DFT results

Ba2AgCuS4 (space group No. 123) by PET-OMAD-S (machine-learned potential) → G_Hill 27.78 GPa, Hill-averaged Young's modulus 71.27 GPa, VRH Poisson's ratio 0.283, longitudinal acoustic velocity (polycrystalline average) 4.318 km/s, S-wave velocity of the polycrystalline material 2.377 km/s, Debye temperature from elastic wave velocities 272.5 K
CaPN (space group P21/m) by DFT-r2SCAN → G_Hill 45.35 GPa, Hill-averaged Young's modulus 114.0 GPa, VRH Poisson's ratio 0.258, longitudinal acoustic velocity (polycrystalline average) 7.010 km/s, S-wave velocity of the polycrystalline material 4.006 km/s, Debye temperature from elastic wave velocities 518.9 K
La2Hf2O7 (space group No. 12) by DFT-PBEsol → G_Hill 24.71 GPa, Hill-averaged Young's modulus 68.78 GPa, frequency of the highest optical mode at Γ in the computed cell 789.0 cm⁻¹, VRH Poisson's ratio 0.392, longitudinal acoustic velocity (polycrystalline average) 4.676 km/s, S-wave velocity of the polycrystalline material 1.973 km/s
ZnCuAl (space group Ama2) by PET-MAD-S 1.6 (machine-learned potential) (remark: doubtful: it relaxed to a cell whose proportions differ from the given one's by over 8%) → G_Hill 39.37 GPa, Hill-averaged Young's modulus 104.7 GPa, VRH Poisson's ratio 0.329, longitudinal acoustic velocity (polycrystalline average) 4.896 km/s, S-wave velocity of the polycrystalline material 2.471 km/s, Debye temperature from elastic wave velocities 347.4 K
Ta2TiIr (space group Fm-3m) by PET-MAD-S 1.6 (machine-learned potential) → G_Hill 69.49 GPa, Hill-averaged Young's modulus 186.4 GPa, elastic stiffness coefficient c11 271.7 GPa, elastic stiffness coefficient c12 157.2 GPa, elastic stiffness coefficient c44 79.10 GPa, VRH Poisson's ratio 0.341
AgCd2InSe4 (space group I-42m) by PET-OMAD-S (machine-learned potential) → G_Hill 15.00 GPa, Hill-averaged Young's modulus 40.99 GPa, elastic stiffness coefficient c11 63.32 GPa, elastic stiffness coefficient c12 45.74 GPa, elastic stiffness coefficient c13 45.44 GPa, elastic stiffness coefficient c33 61.32 GPa
In3AlSbAs3 (space group No. 25) by PET-OMAD-S (machine-learned potential) → G_Hill 25.81 GPa, Hill-averaged Young's modulus 66.63 GPa, VRH Poisson's ratio 0.291, empirical-model Hv 3.897 GPa, longitudinal acoustic velocity (polycrystalline average) 4.080 km/s, S-wave velocity of the polycrystalline material 2.216 km/s
GaAs (space group No. 194) by PET-OMAD-S (machine-learned potential) → G_Hill 11.48 GPa, Hill-averaged Young's modulus 32.79 GPa, total energy per atom referenced to the zinc-blende (B3) structure 287.6 meV atom⁻¹, VRH Poisson's ratio 0.428, longitudinal acoustic velocity (polycrystalline average) 3.797 km/s, S-wave velocity of the polycrystalline material 1.347 km/s; vs experiment: GaAs (F-43m): Young's modulus 123 GPa, Poisson's ratio 0.244 (isotropic average of measured elastic constants), longitudinal speed of sound 5.24 km/s, transverse speed of sound 3.35 km/s (single crystal, 300 K, piezoelectrically active shear mode); GaAs (zincblende, F-43m): shear modulus 48.8 GPa (isotropic polycrystal average)
inverse perovskite Ba3PbO (space group Pm-3m) by DFT-PBEsol → G_Hill 26.67 GPa, Hill-averaged Young's modulus 65.42 GPa, elastic stiffness coefficient c11 73.25 GPa, elastic stiffness coefficient c12 23.17 GPa, elastic stiffness coefficient c44 27.81 GPa, VRH Poisson's ratio 0.227
Zr4NiPd (space group I422) by MACE-MPA-0 (machine-learned potential) → G_Hill 27.66 GPa, Hill-averaged Young's modulus 76.87 GPa, elastic stiffness coefficient c11 161.9 GPa, elastic stiffness coefficient c12 110.7 GPa, elastic stiffness coefficient c13 84.14 GPa, elastic stiffness coefficient c33 165.7 GPa
NaSrGaF6 (space group P312) by DFT-PBEsol → G_Hill 25.22 GPa, Hill-averaged Young's modulus 65.98 GPa, elastic stiffness coefficient c11 91.79 GPa, elastic stiffness coefficient c12 46.26 GPa, elastic stiffness coefficient c13 43.69 GPa
TlNO3 (space group No. 160) by DFT-PBEsol → G_Hill 5.03 GPa, Hill-averaged Young's modulus 13.78 GPa, elastic stiffness coefficient c11 38.95 GPa, elastic stiffness coefficient c12 20.63 GPa, elastic stiffness coefficient c13 15.16 GPa
Ti2SnGeO8 (space group No. 65) by PET-OMAD-S (machine-learned potential) → G_Hill 96.12 GPa, Hill-averaged Young's modulus 249.7 GPa, VRH Poisson's ratio 0.299, longitudinal acoustic velocity (polycrystalline average) 7.847 km/s, S-wave velocity of the polycrystalline material 4.204 km/s, Debye temperature from elastic wave velocities 637.1 K
RbLiMgO2 (space group No. 12) by DFT-PBEsol → G_Hill 24.50 GPa, Hill-averaged Young's modulus 64.18 GPa, VRH Poisson's ratio 0.310, longitudinal acoustic velocity (polycrystalline average) 4.982 km/s, S-wave velocity of the polycrystalline material 2.615 km/s
W2AlInO8 (space group Cm) by HISS → G_Hill 125.0 GPa, Hill-averaged Young's modulus 321.0 GPa, frequency of the highest optical mode at Γ in the computed cell 911.6 cm⁻¹, VRH Poisson's ratio 0.284, longitudinal acoustic velocity (polycrystalline average) 7.079 km/s, S-wave velocity of the polycrystalline material 3.886 km/s
In4BSb5 (space group Imm2) by PET-OMAD-S (machine-learned potential) → G_Hill 21.41 GPa, Hill-averaged Young's modulus 55.80 GPa, VRH Poisson's ratio 0.303, empirical-model Hv 3.233 GPa, longitudinal acoustic velocity (polycrystalline average) 3.591 km/s, S-wave velocity of the polycrystalline material 1.909 km/s
Au2In2SnSb (space group P-4m2) by MACE-MPA-0 (machine-learned potential) → G_Hill 8.56 GPa, Hill-averaged Young's modulus 24.51 GPa, elastic stiffness coefficient c11 74.19 GPa, elastic stiffness coefficient c12 57.28 GPa, elastic stiffness coefficient c13 47.99 GPa, elastic stiffness coefficient c33 86.75 GPa
CdHgSeTe (space group No. 156) by PET-OMat-S (machine-learned potential) → G_Hill 13.56 GPa, Hill-averaged Young's modulus 36.29 GPa, elastic stiffness coefficient c11 56.45 GPa, elastic stiffness coefficient c12 30.95 GPa, elastic stiffness coefficient c13 24.52 GPa, elastic stiffness coefficient c33 63.73 GPa
Hf3TaO (space group Pm-3m) by MACE-MPA-0 (machine-learned potential) → G_Hill 57.54 GPa, Hill-averaged Young's modulus 157.6 GPa, elastic stiffness coefficient c11 241.6 GPa, elastic stiffness coefficient c12 182.1 GPa, elastic stiffness coefficient c44 89.31 GPa, VRH Poisson's ratio 0.370
AgCuScAlS4 (space group No. 82) by PET-OMAD-S (machine-learned potential) → G_Hill 17.34 GPa, Hill-averaged Young's modulus 48.35 GPa, frequency of the highest optical mode at Γ in the computed cell 417.6 cm⁻¹, E_mix (ref. AgCuAl2S4 and AgCuSc2S4, both I-42m) -7.512 meV atom⁻¹, VRH Poisson's ratio 0.394
MgHg3S4 (space group I-42m) by MACE-MPA-0 (machine-learned potential) → G_Hill 16.40 GPa, Hill-averaged Young's modulus 44.31 GPa, elastic stiffness coefficient c11 60.27 GPa, elastic stiffness coefficient c12 43.90 GPa, elastic stiffness coefficient c13 44.07 GPa, elastic stiffness coefficient c33 62.25 GPa
ordered TiS1.75Te0.25 (space group No. 160) by PET-MAD-S 1.6 (machine-learned potential) → G_Hill 25.81 GPa, Hill-averaged Young's modulus 65.82 GPa, elastic stiffness coefficient c11 76.84 GPa, elastic stiffness coefficient c12 29.24 GPa, elastic stiffness coefficient c13 32.52 GPa, elastic stiffness coefficient c33 100.8 GPa
SbInF6 (space group R-3) by DFT-PBEsol → G_Hill 13.06 GPa, Hill-averaged Young's modulus 25.96 GPa, elastic stiffness coefficient c11 24.04 GPa, elastic stiffness coefficient c12 -10.89 GPa, elastic stiffness coefficient c13 8.57 GPa
Hf2Ti2P (space group P-3m1) by MACE-MPA-0 (machine-learned potential) → G_Hill 30.40 GPa, Hill-averaged Young's modulus 83.96 GPa, elastic stiffness coefficient c11 142.9 GPa, elastic stiffness coefficient c12 101.0 GPa, elastic stiffness coefficient c13 92.77 GPa, elastic stiffness coefficient c33 211.3 GPa